Simulation summary

Calculations on AuCs<sub>6</sub>CuO<sub>2</sub> (P-6m2) (+1% biaxial strain in the (0001) plane) with RPBE+D3 yield a computed lowest direct bandgap of 1.633 eV.
Measurements on unstrained GeN2Zn (Pna21) find a band gap of 3.2 eV. With HSE06@PBE, we obtain for GeN<sub>2</sub>Zn (Pna2<sub>1</sub>) (on the lattice of ZnSiN2) a computed lowest direct bandgap of 3.752 eV.
When MoTe2 (P63/mmc) is measured, the smallest direct gap is 1.06 eV (roughly, as the A exciton's energy, at an unstated temperature, by spectroscopic ellipsometry, on exfoliated multilayer flakes). Calculations on 2H-MoTe<sub>2</sub> (P6<sub>3</sub>/mmc) (at 0.5 GPa) with DFT (PBEsol) yield a computed lowest direct bandgap of 1.022 eV.
Calculations on ilmenite MgO<sub>3</sub>Sn with r2SCANh yield a computed lowest direct bandgap of 4.220 eV.
Calculations on Zn3Ga2O6 (R3m) (+1% biaxial strain in the (0001) plane) with PBE+D3(BJ) yield a computed lowest direct bandgap of 0.869 eV.
Experimentally, WO3 (P21/c) has a smallest direct gap of 3.5 eV (direct optical gap, photoelectrochemical). Calculations on WO3 (Pm-3m) with HSE06@PBE yield a computed lowest direct bandgap of 3.234 eV.
Calculations on Al2CS (P3m1) with HSE06 hybrid DFT yield a computed lowest direct bandgap of 3.228 eV.
Calculations on ordered Ga<sub>0.5</sub>Al<sub>0.5</sub>As (P3m1) with GW (G₀W₀@PBE) yield a computed lowest direct bandgap of 1.305 eV.
Calculations on ordered In<sub>0.5</sub>Al<sub>1.5</sub>O<sub>3</sub> (Cm) with HSE06@PBE yield a computed lowest direct bandgap of 5.240 eV.
Calculations on CdO<sub>3</sub>Se (Pnma) with GLLB-SC yield a computed lowest direct bandgap of 5.402 eV.
With rSCAN, we obtain for Li2TaNbO6 (Amm2) (at 20 GPa) a computed lowest direct bandgap of 3.831 eV.
Measurements on O2Ti (anatase, I41/amd) find a smallest direct gap of 3.98 eV (experiment quoted from earlier work). Calculations on O<sub>2</sub>Ti (P4<sub>2</sub>/nmc) with HSE06 hybrid DFT yield a computed lowest direct bandgap of 3.991 eV.
With DFT (PBEsol), we obtain for ordered Sc<sub>0.125</sub>Ga<sub>0.125</sub>Al<sub>0.75</sub>N (C2/m) a computed lowest direct bandgap of 2.825 eV.
Calculations on ordered Cd<sub>0.5</sub>Zn<sub>0.5</sub>S (P-4m2) (+1.5% biaxial strain in the (001) plane) with HSE06@PBE yield a computed lowest direct bandgap of 2.516 eV.
With WC, we obtain for ordered MgGe<sub>0.5</sub>Si<sub>0.5</sub>O<sub>3</sub> (Cc) (-1.2% biaxial strain in the (010) plane) a computed lowest direct bandgap of 3.421 eV.
With GFN1-xTB (tight binding), we obtain for ZrS2 (P21/c) a computed lowest direct bandgap of 0.756 eV.
With DFT-LDA, we obtain for ordered MoSe<sub>0.25</sub>S<sub>1.75</sub> (Cm) (+0.75% biaxial strain in the (001) plane) a computed lowest direct bandgap of 1.389 eV.
With HSE06@PBE, we obtain for GeN<sub>2</sub>OSi (Cm) (+1% uniaxial strain along [010]) a computed lowest direct bandgap of 4.857 eV.
With HSE06@PBE, we obtain for ordered Cd<sub>0.5</sub>Mg<sub>0.5</sub>Se (P3m1) a computed lowest direct bandgap of 2.236 eV.
With HSE06 hybrid DFT, we obtain for K<sub>5</sub>NaSe<sub>3</sub> (P-62m) a computed lowest direct bandgap of 2.050 eV.
Calculations on Al<sub>2</sub>HfMgO<sub>6</sub> (P4/mmm) with HSEsol yield a computed lowest direct bandgap of 4.564 eV.
With DFT (PBEsol), we obtain for Be4SeS3 (P-43m) a computed lowest direct bandgap of 2.436 eV.
Experimentally, unstrained NaBr (NaCl structure, Fm-3m) has a band gap of 7.5 eV. Calculations on rock-salt NaBr (Fm-3m) (+3% uniaxial strain along [001], other dimensions held) with PBE0@PBE yield a computed lowest direct bandgap of 5.859 eV.
Calculations on LaO<sub>3</sub>Y (P3m1) with GW (G₀W₀@PBE) yield a computed lowest direct bandgap of 6.120 eV.
Measurements on SiO2 (P42/mnm) find an optical gap of 8.75 eV (single crystal, 290 K, optical absorption threshold). With rSCAN, we obtain for α-quartz SiO2 (P3221) a computed lowest direct bandgap of 6.707 eV.
Calculations on O<sub>6</sub>SnSr<sub>2</sub>Zr (P4/mmm) (at 4 GPa) with DFT-LDA yield a computed lowest direct bandgap of 4.247 eV.
Calculations on BaPbAsI (Pmm2) with HSE06@PBE yield a computed lowest direct bandgap of 1.388 eV.
With WC, we obtain for ScInO3 (P63/mmc) a computed lowest direct bandgap of 2.310 eV.
Calculations on BaO<sub>6</sub>PbSn<sub>2</sub> (Amm2) with optB88-vdW yield a computed lowest direct bandgap of 0.854 eV.
With HSE06 hybrid DFT, we obtain for Mg<sub>4</sub>O<sub>8</sub>SnTi (F-43m) (+4.5% shear strain between [110] and [001]) a computed lowest direct bandgap of 4.602 eV.
With HSE06 hybrid DFT, we obtain for Sr6CN2Se (P4/mmm) (on the lattice of Sr6CN2Te) a computed lowest direct bandgap of 0.391 eV.
In experiments on C2Na2Pd (P-3m1), the smallest direct gap is 2.09 eV (powder, diffuse reflectance). With revPBE, we obtain for C<sub>2</sub>Na<sub>2</sub>Pd (P-3m1) a computed lowest direct bandgap of 0.879 eV.